crystal, space group, case, functional, result, measured
aluminium tantalate (AlTaO4), C2/m, under uniaxial strain of -0.5% in the [010] direction, DFT-PBE, distance from tantalum to the furthest atom in its first coordination sphere 2.296 Å; mean lateral strain ε_lat 0.132 %, -
antiperovskite Ca3SnO, Pm-3m, -, r2SCAN+rVV10, E_form -1.84 eV atom⁻¹, -
AlBAs2, R3m, -, DFT-PBE, density 4.177 g cm⁻³; average nearest-neighbor distance 2.196 Å; cell length a 3.715 Å; lattice constant c 18.72 Å; average distance from the As site to its first coordination shell 2.260 Å, -
SnGeSiN4, P21/m, -2% biaxial strain in the (001) plane, DFT (LDA), mean atomic volume 12.5 Å³/atom, -
InBPSb, R3m, at 6 GPa, HSE06@PBE, theoretical minimum direct band gap 1.540 eV, -
FeNiO2, P3m1, -, DFT (r2SCAN), D(E) averaged from about 0.4 eV below to about 0.4 eV above E_F 0.475 states/eV per atom; DOS spin polarization near E_F -99.96 %; largest local magnetic moment (spin contribution) 3.722 μ_B, -
NaAl2As2, R-3m, -, rev-vdW-DF2, density 3.364 g cm⁻³; average nearest-neighbor distance 2.583 Å; cell length a 3.933 Å; lattice constant c 25.06 Å; average Al-site bond length (3 nearest neighbors) 2.463 Å, -
cubic indium(III) phosphide, F-43m, -, DFT (r2SCAN), mean atomic volume 25.7 Å³/atom, volume = 25.41 Å³/atom (diffraction)